DFT results

[r2SCAN] MnCoAlB2 (No. 38): states at the Fermi level per eV per atom of its element (Mn 3d) = 0.71, states at the Fermi level per eV per atom of its element (Co 3d) = 1.05, states at the Fermi level per eV per atom of its element (Al 3p) = 0.14, states at the Fermi level per eV per atom of its element (B 2p) = 0.14
[r2SCAN] CaFeCoAs2 (No. 119): bulk modulus = 63 GPa
[r2SCAN] Hf2ZrSi (Cmcm): states at the Fermi level = 0.71 per eV per atom
[r2SCAN] ScRh3Ga2 (No. 164): energy of formation = -0.94 eV per atom
[r2SCAN] Hf2RhAl3 (P63/mmc): nearest neighbours (Rh–Al) = 2.59 Å, nearest neighbours (Hf–Al) = 3.01 Å
[r2SCAN+rVV10] Ba2PtGa (No. 160): unscreened plasma energy of free electrons = 2.65 eV, least unscreened plasma energy over polarisations = 1.62 eV, lowest plasmon = 6.43 eV, plasmonic quality −ε1/ε2 at 633 nm = 0.65, sunlight absorbed by an opaque piece = 46 %, daylight through a 10 nm film = 48 %
[r2SCAN+rVV10] C4H5CdN3O6 (P21/c): mean Bader charge (Cd) = 1.43 e, mean Bader charge (C) = 1.45 e, mean Bader charge (O) = -1.25 e, mean Bader charge (N) = -0.95 e, mean Bader charge (H) = 0.63 e
[r2SCAN+rVV10] RhBi2 (No. 58): volume = 24.5 Å³ per atom [experiment: RhBi2 (P21/c): volume = 24.14 Å³/atom (diffraction)]